DFT results

PBE predicts that wurtzite cadmium(II) telluride (P63mc) (+3% biaxial strain in the (0001) plane) (remark: without LO-TO splitting) has a highest-frequency Γ mode without LO–TO splitting of 133 cm-1. In the lab, unstrained CdTe (F-43m) shows a highest zone-centre phonon of 141 cm⁻¹ (Raman scattering).